Calculated properties

monoclinic CsSbS$_2$ (P2$_1$/c) by revPBE+D3 → volume 32 Å³/atom [expt.: volume 32.64 Å³/atom (diffraction)]
monoclinic sodium triborate (NaB$_3$O$_5$) (P2$_1$/c) by r²SCAN+rVV10 → cohesive energy 6.39 eV per atom
orthorhombic GaYBa$_2$Te$_5$ (Cmc2$_1$) by rev-vdW-DF2 → volume 35 Å³/atom [expt.: volume 34.73 Å³/atom (153 K, diffraction)]
tetragonal CoSc$_2$ (I4/mcm) by RPBE → lattice constant a 6.371 Å, lattice constant c 5.692 Å [expt.: a = 6.374, c = 5.616 Å (CuAl2 type)]